First-principles data

Q: What does r²SCAN+rVV10 give for Co4 Cr1 [I4/m] (remark: doubtful)?
A: The magnetic moment is 0.85 μB/atom.

Task: estimate the r²SCAN result for As1 In4 N1 P2 [R3m] (external pressure of 6 GPa).
Answer: volume 22.1 Å³/atom

Q: What does GW (G0W0 from PBE) give for As1 Be2 P7 [P1] (remark: doubtful: the step to a band edge, which was taken from another method's bands, may not hold here)?
A: The theoretical smallest direct gap is 0.439 eV.

Q: What does r²SCAN+D3(BJ)-ATM give for Ba2Rh2Zn [Immm]?
A: The formation energy is -0.32 eV/atom.

Q: What does revM11 give for Pt1 S3 Se1 Sn1 [C2/m]?
A: The theoretical band gap is 5.98 eV.

Task: estimate the r²SCAN result for Al1 Pt3 Zn2 [Cmmm].
Answer: density 14.40 g/cm³, mean distance to the nearest neighbour 2.604 Å, lattice constant a 4.460 Å, lattice constant b 13.51 Å, lattice constant c 2.845 Å and mean distance from the Pt site to its 8 nearest neighbours 2.657 Å

Q: What does r²SCAN+D3(BJ)-ATM give for KBO2 [I-42d]?
A: The volume is 9.9 Å³/atom.
Experiment gives KBO2 (R-3c) a volume of 14.37 Å³/atom (diffraction).

Q: What does r²SCAN give for B2 Fe1 Mn2 [Cmmm] (remark: without LO-TO splitting)?
A: The highest zone-center phonon is 820 cm-1.

Task: estimate the PBEsol result for InGaAl2N4 [Cm] (remark: without LO-TO splitting).
Answer: highest zone-center phonon 710 cm-1

Q: What does r²SCAN give for Ge1 Si2 Sn1 [Pmm2]?
A: The density of states within about 0.2 eV of the Fermi level is 0.062 states/eV per atom.

Task: estimate the RPA@PBEsol result for Co9 Mo2 V1 [P-3m1] (remark: doubtful: it includes the strain energy of another functional's geometry).
Answer: energy of mixing from VCo3 and MoCo3 in the Pm-3m structure 4.547 meV/atom

Task: estimate the r²SCAN result for Ge3 Ni2 O8 [C2/m].
Answer: formation energy -1.56 eV/atom